Simulation summary

BeCd4SSe4 (space group R3m) by DFT (PBEsol) → hole effective mass (harmonic mean over directions) 0.238 m_e
ZrSe (space group P6_3/mmc) by DFT (r2SCAN) → density of electronic states g(E) within roughly 0.4 eV on either side of the Fermi level 0.379 states/eV per atom, directionally averaged bare plasma frequency 3.304 eV, ω_p (basal plane) 3.260 eV, unscreened plasma frequency along c 3.388 eV, (ρλ)_avg over directions 24.95 10⁻¹⁶ Ω m², in-plane ρλ product 25.87 10⁻¹⁶ Ω m²
rock-salt ScS (space group Fm-3m), uniaxial [110] strain of +3.6% by HSEsol → cell volume per atom 17.2 Å3/atom [expt.: unstrained ScS (Fm-3m): volume = 17.23 Å³/atom (diffraction)]
BaCu4As2 (space group Cmmm), P = 5 GPa by hybrid DFT (HSE06) → calculated band gap 0.00 eV